Within rev-vdW-DF2, Bi4 Ge1 Te7 (space group P-3m1, no. 164) is found to have a V/N of 33.6 A^3/atom.
Within PBEsol, Co3 Pt1 Rh1 (space group R3m, no. 160) (-0.8% biaxial strain in the (0001) plane) is found to have a lattice strain Δd/d_0 of the (0001) planes of 0.489 %.
Within PBEsol, Ga2 In1 N3 (space group I-4m2, no. 119) (-1% biaxial strain in the (001) plane) is found to have a V/N of 12.5 A^3/atom.
BaSnO3 (barium stannate) (space group Imma, no. 74) (-0.8% uniaxial strain along [001]) was studied in PET-MAD-S 1.6+D3(BJ) (machine-learned potential), where its V/N equals 13.9 A^3/atom. In experiments on unstrained BaSnO3 (Pm-3m), the volume is 13.87 Å³/atom (diffraction).
Within r²SCAN+rVV10, HfO2 (hafnium oxide) (space group P42/nmc, no. 137) (remark: doubtful: it includes the strain energy of another functional's geometry) is found to have an E − E_fluorite of -29.67 meV atom⁻¹.
Within PBE+D3(BJ), InGaAlN3 (space group Cm) (+3.38% shear strain between [001] and [010]) is found to have a theoretical minimum direct energy gap of 0.964 eV.
C1 N2 Ti2 V1 (space group P-3m1, no. 164) was studied in SevenNet-0 (machine-learned potential), where its G_VRH equals 100.8 GPa, its aggregate Young's modulus Y (VRH) equals 270.3 GPa, its c11 equals 416.7 GPa, its c12 equals 192.4 GPa, its c13 equals 232.7 GPa and its c33 equals 411.7 GPa.
Within PBEsol, Al3 Cu3 Ni1 (space group Cm, no. 8) (-2.25% uniaxial strain along [010]) is found to have an electronic density of states near the Fermi level (within about 0.2 eV) of 0.248 states/eV per atom, an E_strained − E_unstrained of -0.007 meV atom⁻¹ and a uniaxial stress (+ tensile, − compressive) of -0.171 GPa.